Simulation summary

beryl (Be3Al2Si6O18) | r²SCAN0 | a 9.163 Å | c 9.165 Å [measured: a = 9.21, c = 9.17 Å (beryl, alkali-free natural beryl)]
half-Heusler YNiSb | rVV10 | a 6.410 Å [measured: a = 6.312 Å (diffraction)]
rock-salt LaSb (Fm-3m) | DFT (r2SCAN) | a 6.566 Å [measured: a = 6.47 Å (rock-salt)]
Ni2MnIn (#225) | r²SCANh | a 6.079 Å [measured: a = 6.071 Å (L2_1, X-ray diffraction)]
perovskite KMgF3 (#221) | vdW-DF2 | a 4.059 Å [measured: a = 4.01 Å (E2_1 (perovskite type))]
ordered scheelite-type Bi3FeMo2O12 | HSEsol | a 16.781 Å | lattice parameter b 11.531 Å | c 5.233 Å | beta 107.47 deg
ErAu2 (I4/mmm) | PBE+D3 | a 3.660 Å | c 8.928 Å [measured: a = 3.665, c = 8.932 Å (CaC2 type)]
VOCl (#59) | optB88-vdW | a 3.297 Å | lattice parameter b 3.741 Å | c 7.904 Å [measured: a = 3.3, b = 3.78, c = 7.91 Å (diffraction, on the paper's own axes)]
BaB6 (#221) | BLYP | a 4.304 Å [measured: a = 4.268 Å (diffraction)]
Pb5S2I6 (#12) | DFT-PBE | a 15.089 Å | lattice parameter b 4.508 Å | c 15.117 Å | beta 98.92 deg [measured: a = 14.338, b = 4.437, c = 14.552 Å (single crystal, single-crystal X-ray diffraction, on the paper's own axes)]
defect chalcopyrite HgGa2S4 (#82) | OFR2 | a 5.535 Å | c 10.221 Å [measured: a = 5.507, c = 10.23 Å (tetragonal)]
AlO(OH) (#31) | vdW-DF3-opt2 | a 2.848 Å | lattice parameter b 4.227 Å | c 4.732 Å [measured: a = 2.832, b = 4.224, c = 4.713 Å (diffraction, on the paper's own axes)]
corundum-type Mg4Ta2O9 | revPBE+D3 | a 5.170 Å | c 14.028 Å [measured: a = 5.165, c = 14.046 Å (diffraction)]
ThOS (P4/nmm) | DFT-PBE | a 3.980 Å | c 6.796 Å [measured: a = 3.958, c = 6.747 Å (100 K, diffraction)]
rock-salt LiBr (#225) | AM05 | a 5.473 Å [measured: a = 5.501 Å (NaCl structure, 299 K)]
Ba3P3O10Cl (#29) | r²SCANh | a 14.243 Å | lattice parameter b 5.600 Å | c 14.173 Å [measured: a = 14.277, b = 5.597, c = 14.159 Å (293 K, diffraction, on the paper's own axes)]